Computed values

Compound  Space group  System  Functional  Remark  Result  measured
W₅GeSi₉  Fmm2, no. 42  -  DFT (LDA)  doubtful: it includes the strain energy of another functional's geometry  E_form -0.37 eV/atom  -
TiNbN₂  Pmm2, no. 25  -  rSCAN  -  DOS within ~0.2 eV of EF 0.592 states/eV per atom; Fermi velocity averaged over the Fermi surface 2.858 10⁵ m/s  -
3R-GaSe  -  +2.4% (0001) biaxial strain  HSE06@PBE  -  calculated Eg (direct) 1.059 eV  unstrained GaSe (R3m): band gap 2.1 eV (Photoluminescence)
Mg₃ZnO₄  P2/m, no. 10  -  DFT-r2SCAN  -  atomic volume 9.4 Å³ per atom  -
ZrTi₂N₃  Immm, no. 71  -0.5% (001) biaxial strain  DFT-PBEsol  -  atomic volume 10.1 Å³ per atom  -
GaAlNAs  P3m1, no. 156  -1% (0001) biaxial strain  DFT-PBEsol  -  εzz (z normal to the (0001) plane) 0.620 %  -
Li₂BiSbTe₄  Pmma, no. 51  -  DFT-r2SCAN  -  crystallographic density Dx 6.030 g/cc; average nearest-neighbor distance 2.986 Å; cell parameter a 6.213 Å; cell length b 6.051 Å; unit cell dimension c 12.53 Å; ⟨d⟩ from the Te site to its 6 NNs 3.090 Å  -
Ga₄Al₃As₆P  I-4m2, no. 119  -  DFT-r2SCAN  doubtful: it includes the strain energy of another functional's geometry  E_form -0.54 eV/atom  -
Fe₄Co₃Pt  Im-3m, no. 229  -  DFT-PBEsol  -  calculated bandgap 0.00 eV  -
CoAuAl₃  P3m1, no. 156  -  EAM (force field)  -  atomic volume 16.9 Å³ per atom  -
In₂GaBP₄  Pm, no. 6  -  LAK  -  electron effective mass 0.23 m₀  -
SiGe  I-4m2, no. 119  +2% strain applied along the [110] axis  DFT-PBEsol  -  average strain perpendicular to the loading direction -0.524 %  -
SrBr2  Fm-3m  on the lattice of SrCl2  DFT-r2SCAN  -  GH 15.49 GPa; Hill-averaged Young's modulus 42.94 GPa; elastic stiffness constant C11 108.3 GPa; elastic stiffness constant C12 40.33 GPa; elastic stiffness constant C44 8.57 GPa  -
Sn₇ZnO₈  Cm, no. 8  -2% strain applied along the [100] axis  rev-vdW-DF2  -  distance from tin to the furthest atom in its first coordination sphere 2.408 Å; average strain perpendicular to the loading direction 0.456 %  -
sederholmite (NiSe)  -  -  DFT-r2SCAN  -  atomic volume 15.2 Å³ per atom  volume 15.51 Å³/atom (diffraction)
B2 TiCu  Pm-3m  started as P4/mmm  BLYP  -  DOS within ~0.2 eV of EF 1.882 states/eV per atom; Fermi velocity averaged over the Fermi surface 1.958 10⁵ m/s  -
AgInAsCl  P3m1, no. 156  -2% (0001) biaxial strain  DFT-PBEsol  -  lowest optical-branch frequency at the BZ center (negative for an imaginary mode) 23.42 cm^-1  -
TaMoSe₄  P-6m2, no. 187  +3% strain applied along the [11-20] axis  DFT (LDA)  -  DOS within ~0.2 eV of EF 0.445 states/eV per atom  -
GeSb₂SeTe₃  -  ultrathin sheet, biaxially strained in plane by +1.2%  DFT-HSE06  doubtful: the step to a band edge, which was taken from another method's bands, may not hold here  ionization potential (IP) 5.28 eV  -
HfTiO₄  P-4m2, no. 115  -  B3LYP  -  calculated Eg (direct) 4.095 eV  -
MnWAl₂  P4/mmm, no. 123  -  SCAN  -  DOS within ~0.2 eV of EF 0.422 states/eV per atom; Fermi velocity averaged over the Fermi surface 4.221 10⁵ m/s; near-EF spin polarization -26.09 %; largest on-site spin moment 3.276 μ_B  -
In₃ScN₄  P-43m, no. 215  lattice fixed to that of Y₃ScN₄  DFT-HSE06  -  calculated Eg (direct) 1.441 eV  -
MgCdTe₂  P4/mmm, no. 123  -1.5% strain along the [001] axis, no transverse cell relaxation  DFT (LDA)  -  average nearest-neighbor distance 2.910 Å; smallest first-neighbour distance of magnesium 2.910 Å; distance from magnesium to the furthest atom in its first coordination sphere 2.951 Å  -
InSc₃Al₂N₆  Cm, no. 8  -  DFT (LDA)  -  calculated Eg (direct) 1.921 eV  -
CoPd5I2  -  sheet  PET-OMat-S (machine-learned potential)  -  E_form -0.07 eV/atom  -
KLiSe₂  P6₃/mmc, no. 194  -  DFT (LDA)  -  hole eff. mass (directional harmonic avg.) 0.815 m₀  -
Mo₄SSeTe₆  -  ultrathin sheet  DFT-PBE  doubtful  vacuum work function 4.71 eV  -
diamond cubic Si  -  -  DFT-PBEsol  -  bulk modulus B0 94 GPa  bulk modulus 99 GPa (experimental reference value)
Hg₄ZnSe₅  R3m, no. 160  +1% strain applied along the [0001] axis  DFT-PBEsol  -  atomic volume 27.7 Å³ per atom  -
SiSeH₂  P4/mmm, no. 123  -  SCAN  -  DOS within ~0.2 eV of EF 0.289 states/eV per atom; Fermi velocity averaged over the Fermi surface 6.740 10⁵ m/s  -
Sc₃GaN₄  R-3m, no. 166  -  PBE0  -  calculated Eg (direct) 3.467 eV  -
Ruddlesden–Popper Na₂La₂Ti₃O₁₀  -  at p = 4 GPa  DFT-r2SCAN  -  electron effective mass 0.62 m₀  -